Simulation summary

1. low-temperature orthorhombic La₂NiO₄: SOGGA (remark: doubtful: the moment doesn't fit the electron count, so bands are partly filled on this k-mesh) largest spin moment on one atom 1.043 μB; vs expt.: ordered moment 1.7 μB (for Ni, roughly, by neutron diffraction)